When GaS in R-3m is calculated with HSE06+D3, the theoretical density is 3.827 g cm⁻³, the ⟨d$_{NN}$⟩ is 2.330 Å, the lattice constant a is 3.592 Å, the lattice constant c is 23.72 Å and the avg. NN distance at the S site (3 neighbors) is 2.330 Å. Measurements on it find a = 3.605, c = 23.45 Å (3-layer polytype, powder X-ray diffraction). Measurements on GaS (hexagonal (lamellar), P63/mmc) find a density of 3.86 g/cm³.
When rhombohedral HfS$_{2}$ (hafnium(IV) sulfide) in R-3m (+1% uniaxial strain along [0001], other dimensions held) is calculated with HSE06+D3, the theoretical smallest direct gap is 2.958 eV, the energy relative to the unstrained structure is 0.007 meV per atom and the uniaxial stress (tension positive) is 0.198 GPa.